Simulation summary

- CuAgAs₂S₂ in Pmn2₁, ε_[100] = -1.5%, uniaxial: PBE+D3(BJ) calculated band gap 0.00 eV
- Sn₃Ge₄Si₅ in P3m1, -0.5% biaxial strain parallel to (0001): HSE06 calculated band gap 0.00 eV
- Ti₄ZrHfN₆ in C2, under +3.38% shear between [001] and [010]: rev-vdW-DF2 calculated band gap 0.00 eV
- indium monosulfide in P6̄m2: PBE+D3(BJ) calculated band gap 0.72 eV [experiment: InS (orthorhombic, Pnnm): band gap = 1.9 eV]
- rutile germanium oxide, at 5 GPa: GGA-PBE calculated band gap 1.86 eV [experiment: GeO2 (rutile, P42/mnm) at ambient pressure: band gap = 4.68 eV]
- In₂Al₂PBi₃ in Pmm2, +2.4% biaxial strain parallel to (010): PBE0 calculated band gap 0.00 eV
- BiTeI in P21/c: PBE+D3(BJ) calculated band gap 1.08 eV [experiment: BiTeI (P3m1): optical gap = 0.39 eV (295 K, absorption)]
- ordered Mg₀.₅Zn₀.₅O in P3m1, -1.5% biaxial strain parallel to (0001): HSE06@PBE calculated band gap 3.60 eV [experiment: Mg0.5Zn0.5O (alloy): band gap = 4.5 eV (film, metastable solid solution)]
- Ca2HfZrS6 in R3: GW (G₀W₀@PBE) calculated band gap 2.66 eV
- M'-type yttrium tantalate: HSE06@PBE calculated band gap 5.93 eV [experiment: optical gap = 5.1 eV (at an unstated temperature, from absorption and luminescence, on a powder)]
- SnGeSeTe, sheet, +2% uniaxial strain along a shortest lattice vector: LDA calculated band gap 0.69 eV
- MoReSe₄ in P3̄m1: r²SCAN+rVV10 calculated band gap 0.00 eV
- TaSTe, nanosheet, biaxial strain ε_∥ = +4%: GGA-PBE calculated band gap 0.00 eV
- CdLi₂SiO₄ in C2/m, -1.2% biaxial strain parallel to (001): GGA-PBE calculated band gap 2.11 eV
- GeZr₃O₈ in Pmmm: PBE0 calculated band gap 3.26 eV
- KRbBrI in P4/mmm, +1.2% biaxial strain parallel to (001): GW (G₀W₀@PBE) calculated band gap 6.19 eV
- HfS3 in P21/m, +3% biaxial strain in the (001) plane: GW (G₀W₀@PBE) calculated band gap 2.07 eV [experiment: unstrained HfS3 (ZrSe3 type, P21/m): optical gap = 2.8 eV (optical absorption)]
- V₃Al₃N₈ in Pm: GGA-PBEsol calculated band gap 0.48 eV
- W2Se3S, sheet: HSE06 calculated band gap 2.25 eV
- ZrAl₂BaO₆ in P4/mmm: HSE06@PBE calculated band gap 3.55 eV
- Zr₂SiN₄ in Pm: B3LYP calculated band gap 3.39 eV
- ordered Mg₀.₂₅Zn₀.₇₅O in Cm: HSE06@PBE calculated band gap 3.13 eV [experiment: Mg0.25Zn0.75O (alloy, wurtzite, P63mc): band gap = 3.8 eV (film, 300 K, optical absorption)]
- molybdenum diselenide, nanosheet: HSE06@PBE calculated band gap 1.89 eV
- Cd₄SSe₂Te in P3m1: GLLB-SC calculated band gap 0.59 eV
- cubic cesium lead tribromide in Pm3̄m, at 0.5 GPa: HSE06 calculated band gap 2.24 eV
- ZnBeSe₂ in P3m1, under +4.5% shear between [0001] and [112̄0]: GW (G₀W₀@PBE) calculated band gap 3.27 eV
- ScInNP in P3m1, biaxially strained by +2.25% in the (0001) plane, cell otherwise fixed: GLLB-SC calculated band gap 2.02 eV
- GeBi₂Sb₂Se₇ in P3m1: HSE06@PBE (remark: doubtful: the step to a band edge, which was taken from another method's bands, may not hold here) calculated band gap 0.33 eV
- AlNi in C2/m, on the lattice of AlCu: GGA-PBEsol calculated band gap 0.00 eV [experiment: unstrained AlNi (CsCl structure, Pm-3m): band gap = 0 eV (metallic, no gap)]
- ZnW₆SiSe₆ in P6̄, ε_[0001] = +2.25%, uniaxial: LAK calculated band gap 0.00 eV
- LaY2LuO6 in P3m1: GGA-PBE calculated band gap 3.96 eV
- Hf₂LaKO₆ in Amm2: PBE0 calculated band gap 5.85 eV